DFT results

Zn4S3Se (P3m1) by PBEsol → calculated electronic band gap 1.5 eV
Sn3SiO8 (C2/m) by HSE06@PBE → calculated Eg (direct) 3.138 eV
Al2SeS (P-3m1) by PBE+D3(BJ) → c33 37.59 GPa, c44 8.86 GPa, Poisson's ratio (Voigt–Reuss–Hill average) 0.250
HgCdTe2 (P-6m2), pressurized to 0.5 GPa by LDA → V/N 32 A^3/atom
LaN (Fm-3m), constrained to the HoN lattice by PBE → electronic density of states near the Fermi level (within about 0.2 eV) 0.368 states/eV per atom, average vF 6.077 10⁵ m/s
AlGaInN3 (Cc) by SevenNet-0+D3(BJ) (machine-learned potential) → Debye temperature from elastic wave velocities 549.1 K
NiPdGe2 (P2_1/c) by SevenNet-0 (machine-learned potential) → Hill shear modulus 20.21 GPa, Young's modulus (Voigt–Reuss–Hill average) 57.32 GPa
Ge4SSe2Te (Pm), +2.25% (001) biaxial strain by HSE06 → calculated electronic band gap 1.3 eV
Au3Ag2In2Sb3 (Pm) by WC (remark: doubtful: it includes the strain energy of another functional's geometry) → E_f 0.0 eV/atom
MgPb2S2Se (P3m1) by PET-MAD-S 1.6 (machine-learned potential) → compression modulus 58 GPa
Zn2CdS2Te (P3m1) by Stillinger-Weber (force field) → compression modulus 88 GPa
BC8 C, +1.2% (110) biaxial strain by r2SCAN → crystallographic density Dx 3.486 g/cc, average nearest-neighbor distance 1.455 Å, minimum first-shell coordination distance d_min of C 1.452 Å, maximum first-shell bond length around carbon 1.651 Å, strain component in the direction normal to (110) -0.087 %; vs experimental value: unstrained C (phase not stated): density = 3.5 g/cm³ (293 K, higher of two allotrope values)
ScNbB4 (P6/mmm) by WC → compression modulus 248 GPa
YLa (P-6m2), +3.6% biaxial strain in (0001), no Poisson relaxation by SCAN (remark: doubtful) → strain-induced change in total energy 17.34 meV/atom
rock-salt PbSe (Fm-3m), -1% uniaxial strain parallel to [111] by LDA+SOC → calculated electronic band gap 0.0 eV; vs experimental value: unstrained PbSe (Fm-3m): band gap = 0.26 eV (295 K, optical absorption edge)
RuTi (Pm-3m), constrained to the VRu lattice by PBE → electronic density of states near the Fermi level (within about 0.2 eV) 0.264 states/eV per atom, average vF 7.485 10⁵ m/s, directionally averaged bare plasma frequency 5.567 eV, bulk resistivity × MFP, directional mean 12.45 10⁻¹⁶ Ω m²